{"compound": "zinc-blende cadmium monosulfide", "system": "+2% uniaxial deformation along [110]", "method": "hybrid DFT (HSE06)", "volume [Å³/atom]": 25.6, "lab value": "unstrained CdS (F-43m): volume = 24.81 Å³/atom (diffraction)"}
{"compound": "cesium magnesium cadmium phosphide CsMg3CdP3", "space_group": "No. 25", "method": "r2SCAN+D3(BJ)", "volume [Å³/atom]": 24.7}
{"compound": "PbMgSeTe", "space_group": "No. 10", "method": "DFT (PBEsol)", "volume [Å³/atom]": 27.1}
{"compound": "scandium aluminum silicide Sc2AlSi2", "space_group": "No. 71", "method": "DFT (r2SCAN)", "volume [Å³/atom]": 17.5}
{"compound": "mercury gallium bromide HgGaBr4", "space_group": "No. 2", "system": "biaxial ε∥ = +1.5%, (001) plane", "method": "r2SCAN+D3(BJ)", "volume [Å³/atom]": 31.9}
{"compound": "rubidium molybdenum sulfide Rb4MoS4", "space_group": "No. 215", "method": "DFT (PBEsol)", "volume [Å³/atom]": 32.0}
{"compound": "strontium zirconium oxide Sr4Zr3O10", "space_group": "No. 139", "system": "+1% uniaxial deformation along [110]", "method": "DFT (r2SCAN)", "volume [Å³/atom]": 14.9}
{"compound": "Ti4ZrSe10", "space_group": "P-3m1", "method": "rev-vdW-DF2", "volume [Å³/atom]": 22.1}